Computed values

Compound & Space group & measured & Theory & Result \\
\hline
Ca$_{3}$Cu$_{2}$Zn$_{3}$ & #63 & - & DFT (r2SCAN) & n(Cu 3d) per atom summed over filled states 9.9; barycentre of the filled part of the Cu 3d band referenced to the Fermi energy -3.06 eV; n(Zn 3d) per atom summed over filled states 10; barycentre of the filled part of the Zn 3d band referenced to the Fermi energy -7.39 eV \\
Sr$_{2}$EuAmO$_{6}$ & #14 & - & DFT (r2SCAN) & net magnetization 0.76 T \\
Ru$_{2}$TaAl & #123 & - & DFT (r2SCAN) & absorptive part of the interband relative permittivity at 0.5 eV 1.8; absorptive part of the interband relative permittivity at 0.75 eV 25; absorptive part of the interband relative permittivity at 1 eV 20; absorptive part of the interband relative permittivity at 1.25 eV 17; absorptive part of the interband relative permittivity at 1.5 eV 18; absorptive part of the interband relative permittivity at 2 eV 17 \\
ScTiRu$_{2}$ & #123 & - & DFT (r2SCAN) & intraband plasma frequency 6.17 eV; root-mean-square Fermi velocity 7.18 ×10⁵ m/s; resistivity–mean free path product (ρλ) 9.85 ×10⁻¹⁶ Ω m²; minimum plasma energy ħω_p 6.01 eV; largest intraband plasma frequency 6.48 eV; electrical resistivity times electron mean free path (ρ·λ) for transport along the best axis 8.93 ×10⁻¹⁶ Ω m² \\
ZrHg$_{3}$ & #221 & volume 20.79 Å³/atom (diffraction) & DFT (r2SCAN) & volume per atom 21.4 Å^3/atom \\
Zr$_{3}$S$_{4}$ & #65 & - & DFT (r2SCAN) & absorptive part of the interband relative permittivity at 3 eV 2.8; absorptive part of the interband relative permittivity at 5 eV 6.2 \\
C10H10Br2O6 & Cc & - & r2SCAN with spin–orbit coupling & SOC-induced valence-band spin splitting 0.00 meV; spin-splitting energy ΔE (CB) 0.00 meV \\
Rh3CuB2 & Ibam, No. 72 & - & DFT (r2SCAN) & intraband plasma frequency 4.49 eV; root-mean-square Fermi velocity 4.58 ×10⁵ m/s; resistivity–mean free path product (ρλ) 11.8 ×10⁻¹⁶ Ω m²; minimum plasma energy ħω_p 4.01 eV; largest intraband plasma frequency 4.80 eV; electrical resistivity times electron mean free path (ρ·λ) for transport along the best axis 10.8 ×10⁻¹⁶ Ω m² \\
AmMoO4Br & P-1 & - & DFT (r2SCAN) & average volume of americium atoms by Bader partitioning 18.0 Å³; average volume of molybdenum atoms by Bader partitioning 10.9 Å³; average volume of oxygen atoms by Bader partitioning 16.2 Å³; average volume of bromine atoms by Bader partitioning 36.2 Å³ \\
RhPd$_{2}$Be$_{3}$ & #123 & - & DFT (r2SCAN) & closest Rh–Be contact distance 2.34 Å; closest Pd–Be contact distance 2.42 Å \\
Ca$_{2}$Al$_{3}$Ge & #25 & - & DFT (r2SCAN) & perceptual lightness L* 75; CIELAB a* (+ red, − green) -1; b* (CIELAB color) 8; C*$_{ab}$ 8 \\
Sc$_{2}$RhPd & #225 & - & DFT (r2SCAN) & volume-normalized absorption cross section of a small nanosphere in water (400–700 nm) 25 μm²/μm³; volume-normalized absorption cross section of a small nanosphere in water (700–1350 nm) 7.3 μm²/μm³ \\
Ba6Mn5O16 & Cmce & - & r2SCAN+U & hole effective mass along the a axis 2.0 m_0; m$_{h}$* along b 28 m_0 \\
RbTl2PaSe4 & P2/m & - & r2SCAN+rVV10 & closest Pa–Se contact distance 2.68 Å; closest Tl–Se contact distance 3.15 Å; closest Rb–Se contact distance 3.27 Å \\
Ca$_{12}$Zn$_{6}$Sn & #204 & - & DFT (r2SCAN) & volume per atom 29.9 Å^3/atom \\
cerium fluorosulfide & #129 & - & DFT (r2SCAN) & basal-plane hole effective mass 2.0 m_0 \\